DFT results

| compound | symmetry | case | theory | remark | result | observed |
|---|---|---|---|---|---|---|
| PbCd₂SSe₂ | No. 164 | - | PET-MAD-S 1.6 (machine-learned potential) | - | lowest optical phonon at the zone centre (negative if imaginary) 52.51 cm⁻¹ | - |
| BaSrHfZrO6 | F-43m | - | GGA-PBEsol | - | formation energy -3.4 eV/atom | - |
| TiTaCoAl3 | Amm2 | +2.25% biaxial strain in the (010) plane | DFT-LDA | - | volume 14 Å³/atom | - |
| ordered Bi₂Se₀.₅Te₂.₅ | - | nanosheet, uniaxially strained in-plane by +1.2%, normal to a shortest lattice vector | GGA-PBEsol | - | energy relative to the unstrained cell 0.742 meV/atom; uniaxial stress, positive in tension 0.637 N/m | - |
| MoSe₂ | - | nanosheet, ΔL/L0 = +2% along the in-plane direction orthogonal to a shortest lattice vector, other dimensions clamped | GGA-PBE | - | lowest optical phonon at the zone centre (negative if imaginary) 159.6 cm⁻¹ | - |
| WMoS₂Se₂ | No. 187 | -3% (0001) biaxial strain | GFN1-xTB (tight binding) | doubtful: it relaxed to a cell whose proportions differ from the given one's by over 8% | calculated smallest direct gap 0.881 eV | WMoS2Se2 (alloy, P63/mmc): optical gap 1.74 eV (nanostructure, UV-Vis absorbance) |
| MoSSe | - | nanosheet, ε_biax = +3% in plane | r²SCAN | - | lowest optical phonon at the zone centre (negative if imaginary) 124.3 cm⁻¹ | - |
| LaScO₃ | No. 156 | - | SevenNet-0 (machine-learned potential) | without LO-TO splitting | highest zone-center phonon frequency 589 cm-1 | - |
| Sb₂S₃ | No. 166 | (0001) biaxial strain, ε∥ = +2.4%, ε⊥ = 0 | PET-OMat-S+D3(BJ) (machine-learned potential) | - | energy relative to the unstrained cell 8.744 meV/atom; mean in-plane stress, positive in tension 2.366 GPa | - |
| HfSiO4 | P2 | - | GGA-PBEsol | - | bulk modulus 40 GPa | - |
| RhPd | P4/mmm | -2.4% uniaxial strain along [110] | MACE-MPA-0 (machine-learned potential) | - | energy relative to the unstrained cell 3.456 meV/atom; uniaxial stress, positive in tension -3.053 GPa | - |
| PbZrBr6 | - | sheet, +1.5% biaxial strain in its plane | PET-OMAD-S (machine-learned potential) | - | energy relative to the unstrained cell 1.240 meV/atom; mean in-plane stress, positive in tension 0.219 N/m | - |
| Se | No. 55 | - | PBE+D3(BJ) | - | density 5.975 g/cm³; mean distance to the nearest neighbour 2.616 Å; lattice constant a 3.979 Å; lattice constant b 7.951 Å; lattice constant c 2.774 Å; shortest distance from Se to another atom 2.616 Å | Se (phase not stated): density 4.8 g/cm³ (given as specific gravity) |
| NbWO₅ | No. 107 | 20 GPa | GGA-PBE | - | volume 14 Å³/atom | - |
| Al2InGaO6 | P-3m1 | +2.25% uniaxial strain along [0001], other dimensions held | PBE0@PBE | - | calculated band gap 5.2 eV | - |
| HfTiZr2Se8 | I-42m | - | GGA-PBE | - | lowest optical phonon at the zone centre (negative if imaginary) -27.06 cm⁻¹ | - |
| Zr₂CS₂ | No. 139 | - | r2SCAN+rVV10 | - | volume 21 Å³/atom | - |
| CoAgIr | No. 44 | - | GGA-PBEsol | - | formation energy 0.4 eV/atom | - |
| Hf₂CrN₃ | No. 15 | - | DFT-LDA | doubtful: it includes the strain energy of another functional's geometry | formation energy -1.6 eV/atom | - |
| NdFeNi₄ | No. 187 | -3.6% [0001] uniaxial strain, lateral dimensions fixed | MACE-MPA-0 (machine-learned potential) | - | energy relative to the unstrained cell 16.36 meV/atom; uniaxial stress, positive in tension -10.59 GPa | - |
| Y4Pd4SiBi | P4/m | - | PET-OMAD-S (machine-learned potential) | without LO-TO splitting | highest zone-center phonon frequency 196 cm-1 | - |
| altaite (PbTe) | - | - | GGA-PBEsol | - | bulk modulus 45 GPa | bulk modulus 40.9 GPa (cubic, 302 K) |
| IrNi₃Si₂ | No. 164 | - | PET-OMat-S (machine-learned potential) | without LO-TO splitting | highest zone-center phonon frequency 383 cm-1 | - |
| AgInOS | No. 156 | - | MACE-MPA-0 (machine-learned potential) | doubtful: it relaxed to a cell whose proportions differ from the given one's by over 8%; without LO-TO splitting | highest zone-center phonon frequency 324 cm-1 | - |